DFT results

| formula | space group | system | functional | remark | result | measured |
|---|---|---|---|---|---|---|
| Fe3AlO6 | R3 | -0.8% uniaxial strain along [0001] | SevenNet-l3i5 (machine-learned potential) | - | mean atomic volume 10.0 Å3/atom | - |
| Ga2InPAs2 | No. 156 | - | DFT (r2SCAN) | - | lowest Γ-point phonon frequency excluding acoustic modes (imaginary reported as negative) 48.44 cm⁻¹ | - |
| ordered Sn1.5Si0.5C | No. 156 | at a pressure of 4 GPa | DFT (LDA) | - | DOS within ~0.2 eV of EF 0.295 states/eV per atom | - |
| Ti3YLa2O9 | No. 164 | at a pressure of 8 GPa | SCAN | - | DOS within ~0.4 eV of EF 0.385 states/eV per atom | - |
| rock-salt zirconium nitride | - | biaxially strained by -3% in the (001) plane | MACE-MPA-0 (machine-learned potential) | without LO-TO splitting | highest optical phonon frequency at Γ 486 cm⁻¹ | - |
| ZrV | No. 221 | - | DFT-PBE | not the ground state | mean atomic volume 18.7 Å3/atom | - |
| In2AlAs3 | I-4m2 | - | DFT-PBEsol | - | C33 85.74 GPa; C44 39.57 GPa; Hill-averaged Poisson ratio 0.287; empirically estimated Vickers hardness 4.568 GPa; longitudinal sound velocity vl (polycrystalline) 4.471 km s⁻¹; transverse elastic wave velocity in the polycrystal 2.444 km s⁻¹ | - |
| ZnCa3O4 | No. 44 | - | DFT (LDA) | - | heat of formation -2.70 eV atom⁻¹ | - |
| ordered Sn0.5Si0.5O2 | No. 65 | - | WC | - | hole effective mass mh* harmonically averaged over directions 1.364 m_e | - |
| RuBiO3 | No. 161 | - | DFT-PBEsol | - | unit cell dimension a 5.734 Å; unit-cell parameter c 12.41 Å; mass density 10.09 g/cm3; average nearest-neighbor distance 2.098 Å; min. Bi–1NN distance 2.358 Å; maximum first-shell bond length around bismuth 2.447 Å | - |
| Ag2PdO2 | Immm | +3.6% biaxial strain in the (001) plane | DFT-PBE | - | unit cell dimension a 3.154 Å; lattice constant b 4.730 Å; unit-cell parameter c 9.790 Å; mass density 8.053 g/cm3; average nearest-neighbor distance 2.191 Å; min. Pd–1NN distance 2.075 Å | Ag2PdO2 (Immm): a = 3.008 Å (X-ray powder diffraction, on the paper's own axes) |
| Al2Se2ClBr | Pmm2 | +2.4% biaxial strain in the (001) plane | GW (G0W0@PBE) | - | calculated electronic band gap 2.68 eV | - |
| Sn2NiPd | No. 164 | - | DFT-PBE | - | DOS within ~0.2 eV of EF 0.526 states/eV per atom; Fermi velocity averaged over the Fermi surface 7.081 10⁵ m/s | - |
| MnCoSr2O5 | No. 123 | - | revPBE | - | heat of formation -2.05 eV atom⁻¹ | - |
| Al2CuCo | No. 225 | - | DFT-PBE | - | mass density 5.892 g/cm3; average nearest-neighbor distance 2.528 Å; unit cell dimension a 5.837 Å; mean bond length between the Cu site and its 8 nearest neighbours 2.528 Å | - |
| germanium dioxide | No. 152 | at a pressure of 6 GPa | PW91 | - | enthalpy with the P6222 phase taken as zero -186.4 meV per atom | - |